Computed values

Within DFT (PBEsol), Heusler TiFe₂Ga is found to have a DOS near E_F (about ±0.2 eV) of 0.868 states/eV per atom, a mean carrier speed at the Fermi energy of 1.978 10⁵ m/s, a spin polarization ratio near the Fermi energy of -78.96 % and a maximum spin magnetic moment on a single atom of 0.576 μB.
Within DFT (r2SCAN), SrNa6F8 [R-3] is found to have a calculated band-gap energy of 6.3 eV.
YHfInGa [F-43m, No. 216] was studied in rev-vdW-DF2, where its DOS near E_F (about ±0.2 eV) equals 0.986 states/eV per atom and its mean carrier speed at the Fermi energy equals 3.627 10⁵ m/s.
ordered InP₀.₂₅Sb₀.₇₅ [R3m, No. 160] ((0001) plane strained biaxially by -4.5%, remaining dimensions unchanged) was studied in DFT (PBEsol) (remark: without LO-TO splitting), where its maximum zone-center phonon frequency (no LO-TO splitting) equals 320 cm^-1.
AuSn [P6/mmm, No. 191] (at the lattice parameters of CuSn) was studied in TM (remark: doubtful), where its DOS near E_F (about ±0.2 eV) equals 0.366 states/eV per atom.
Li2ZrF6 [P-31m] was studied in GW (G₀W₀@r2SCAN), where its calculated minimum direct energy gap equals 11.19 eV.
ordered Si₀.₅Ge₀.₅ [P6₃mc, No. 186] ((10-10) plane strained biaxially by +0.5%) was studied in GFN1-xTB (tight binding) (remark: without LO-TO splitting), where its maximum zone-center phonon frequency (no LO-TO splitting) equals 331 cm^-1. When Si0.5Ge0.5 (diamond-type random alloy, Fd-3m) is measured, the highest zone-centre phonon is 490 cm⁻¹ (film, 300 K, Raman scattering).
Within DFT (r2SCAN), MoP2 [Cmc21] (-1% biaxial strain in the (100) plane) is found to have a softest optical mode frequency at q = 0 (negative if unstable) of 220.7 cm^-1.
Within vdW-DF2, Cs₃ClBr₂ [Immm, No. 71] is found to have a volume per atom of 48 Å^3/atom.
Within r2SCAN+D3(BJ)-ATM, BaCaMg [I4mm, No. 107] is found to have a volume per atom of 41 Å^3/atom.
RuPd5 [P-62m] was studied in SevenNet-l3i5 (machine-learned potential), where its softest optical mode frequency at q = 0 (negative if unstable) equals 92.69 cm^-1.
strontium thioaluminate [I422, No. 97] ((110) plane strained biaxially by -1.6%) was studied in PET-OMat-S (machine-learned potential) (remark: without LO-TO splitting), where its maximum zone-center phonon frequency (no LO-TO splitting) equals 510 cm^-1.
NbIrPb [F-43m, No. 216] was studied in PET-OMAD-S (machine-learned potential), where its E_f equals -0.1 eV/atom.
Within r2SCAN+D3(BJ)-ATM, ordered Ga₀.₂₅Al₁.₇₅NAs [R3m, No. 160] (remark: doubtful: it includes the strain energy of another functional's geometry) is found to have an E_f of -0.6 eV/atom.
IrAsTe [Pmn2₁, No. 31] ((100) plane strained biaxially by +2%, remaining dimensions unchanged) was studied in DFT (r2SCAN), where its average nearest-neighbor distance equals 2.576 angstrom, its shortest As nearest-neighbour distance equals 2.533 angstrom and its maximum first-shell bond length around arsenic equals 2.720 angstrom.
Within DFT (r2SCAN), V₄GaGe [P4/mmm, No. 123] ((001) plane strained biaxially by -1%) is found to have a volume per atom of 13 Å^3/atom.
Within HISS, Nb₃CON [Imm2, No. 44] is found to have a volume per atom of 11 Å^3/atom.
PdPtGe [P4/nmm, No. 129] was studied in DFT-LDA, where its E_f equals -0.5 eV/atom.
Within r2SCAN+D3(BJ), ordered Al₀.₅In₀.₅SiS₃ [Cm, No. 8] (uniaxial ε_[100] = +2.4%, ε_⊥ = 0) (remark: without LO-TO splitting) is found to have a maximum zone-center phonon frequency (no LO-TO splitting) of 581 cm^-1.
TaNbRu₃ [Cmcm, No. 63] was studied in optB88-vdW, where its volume per atom equals 16 Å^3/atom.
L10 FeCo [P4/mmm] was studied in HISS, where its DOS near E_F (about ±0.4 eV) equals 0.138 states/eV per atom, its spin polarization ratio near the Fermi energy equals 73.57 %, its Γ-point frequency of the computational cell's topmost phonon branch equals 308.5 cm^-1 and its maximum spin magnetic moment on a single atom equals 3.413 μB. In the lab, FeCo (CuZn type, Pm-3m) shows an ordered moment of 3 μB (for Fe, ordered state).
Within vdW-DF2, ordered LiMg₀.₅Zn₀.₅H₃ [R3, No. 146] is found to have an E_f of -0.3 eV/atom.
ordered Al₀.₅In₁.₅S₂Se [Cm, No. 8] was studied in r2SCAN+D4 (remark: doubtful: it includes the strain energy of another functional's geometry), where its ΔE_mix vs. I41md In₂S₂Se and I41md Al₂S₂Se equals -2.618 meV atom⁻¹.
ordered Hg₀.₇₅Zn₀.₂₅S₀.₅Te₀.₅ [Pmm2, No. 25] ((001) plane strained biaxially by +1.2%) was studied in PET-OMat-S+D3(BJ) (machine-learned potential) (remark: without LO-TO splitting), where its maximum zone-center phonon frequency (no LO-TO splitting) equals 244 cm^-1.
Within HISS, Sr₂Zn₃Al₅ [P-4m2, No. 115] is found to have a calculated band-gap energy of 0.0 eV.
Within hybrid DFT (HSE06), Hf₂Co [I4/mcm, No. 140] is found to have an E_f of -0.1 eV/atom.
AgCu₃Pt₂ [P3m1, No. 156] was studied in hybrid DFT (HSE06), where its DOS near E_F (about ±0.2 eV) equals 0.266 states/eV per atom.
Within HSE06+D3(BJ), ZrSnS₄ [P2/m, No. 10] is found to have a volume per atom of 22 Å^3/atom.
ZrNi₂Al [Fm-3m, No. 225] was studied in optB88-vdW, where its volume per atom equals 14 Å^3/atom.
HfZrSnSe₆ [P312, No. 149] ((0001) plane strained biaxially by -1%) was studied in rVV10, where its E_strained − E_unstrained equals 1.879 meV atom⁻¹ and its half-trace of the in-plane stress tensor (compression negative) equals -1.150 GPa.
Within MACE-MPA-0 (machine-learned potential), ScInW2O8 [P-3m1] (at 4 GPa) is found to have a volume per atom of 17 Å^3/atom.
WTiC₂ [R-3m, No. 166] was studied in DFT-LDA, where its DOS near E_F (about ±0.2 eV) equals 0.304 states/eV per atom and its mean carrier speed at the Fermi energy equals 6.141 10⁵ m/s.